Computed values

At the optB86b-vdW level, BIrNi2Zn in P4/mmm, No. 123 shows a formation enthalpy of -0.2 eV per atom.
At the HSE level, O6Pb3Sn in R-3, No. 148 (pressure: 1.5 GPa) shows a volume of 14 Å3/atom.
According to PET-OMAD-S (machine-learned potential), Ga3PAsSb in Imm2 has a bulk elastic modulus of 63 GPa.
According to r²SCAN, MgPbS3Sn in P3m1, No. 156 has a harmonic average of the effective mass of holes over crystal directions of 0.236 mₑ.
According to HSE, MgNi2Al in P4/mmm has a N(E) within ~0.4 eV of EF of 0.367 states/eV per atom.
According to TASK, cesium tellurate in I4/mmm, No. 139 has a harmonic average of the effective mass of holes over crystal directions of 1.792 mₑ.
According to vdW-DF-cx, CIn2O in I-42d, No. 122 has a volume of 17 Å3/atom.
Experiment gives AgGa0.5In0.5Te2 (alloy, I-42d) a band gap of 1.14 eV (film, optical absorption). According to r2SCANh, Ag2InGaTe4 in I-4 has a calculated band gap of 1.2 eV.
At the TASK level, AuCu2Mg3 in P-3m1, No. 164 shows a N(E) within ~0.2 eV of EF of 0.265 states/eV per atom.
Measurements on V (Im-3m) find a volume of 13.85 Å³/atom (300 K, diffraction). At the GGA-PBEsol level, vanadium in Pm-3n, No. 223 shows a volume of 13 Å3/atom.
At the HSE level, S2Se3Sn5 in I4/mmm, No. 139 shows a formation enthalpy of -0.4 eV per atom.
At the GGA-PBEsol level, two-layer pseudowollastonite (calcium metasilicate) in C2/c, No. 15 (uniaxial strain ε = +1.2% along [001]) (remark: without LO-TO splitting) shows an ω_max(Γ) of 1138 cm^-1.
At the r²SCAN level, γ-TiAl in P4/mmm shows a lowest q = 0 optical phonon frequency ν_opt (minus sign if imaginary) of 278.9 cm^-1.
At the r²SCAN level, O6PbSb2Sn in R3, No. 146 shows an effective mass of electrons of 0.44 mₑ.
According to PET-OMAD-S (machine-learned potential), BaSrAsBr in R3m has an elastic tensor component C44 of 8.22 GPa, a Voigt-Reuss-Hill Poisson ratio ν_VRH of 0.296, a longitudinal wave velocity of the polycrystalline aggregate of 2.987 km s⁻¹, a transverse sound velocity vt of the polycrystalline aggregate of 1.608 km s⁻¹ and a Debye temperature from elastic constants of 163.5 K.
According to HSE, BaCaLi2Sb2 in P-3m1, No. 164 has a volume of 28 Å3/atom.
According to HSE, L12 TaRh3 in Pm-3m (+4.5% shear strain between [110] and [001]) has a calculated band gap of 0.0 eV.
At the r²SCAN level, SrCa3Cl4Br4 in Cm shows a density of 3.135 g/cm³, an avg. NN distance rNN of 2.854 Å, a lattice parameter a of 11.46 Å, a cell length b of 8.835 Å, a unit-cell parameter c of 7.806 Å and a conventional-cell β of 116.2 degrees.
According to HSE, LaNiTi2 in P4/mmm, No. 123 (lattice fixed to that of LaSc2Ni) has a calculated band gap of 0.0 eV.
According to MACE-MPA-0 (machine-learned potential), Zr6AuAg in Pm-3 has a bulk elastic modulus of 120 GPa.
According to r²SCAN, AsF5ORb2 in I4mm, No. 107 (ε_biax = +0.5% in the (110) plane) has a total energy per atom referenced to zero strain of 0.078 meV per atom and a mean in-plane stress (negative in compression) of 0.146 GPa.
At the r²SCAN level, BaTa2O6 in C2/m shows a lowest q = 0 optical phonon frequency ν_opt (minus sign if imaginary) of 79.55 cm^-1, a mean clamped-ion dielectric constant of 3.658 and a mean long-wavelength refractive index of 1.913.
At the r²SCAN level, FeV in Pm-3m (remark: doubtful; without LO-TO splitting) shows an ω_max(Γ) of 197 cm^-1.
According to WC, BiSbTe6Y2 in Pm, No. 6 (remark: doubtful) has an effective mass of electrons of 0.51 mₑ.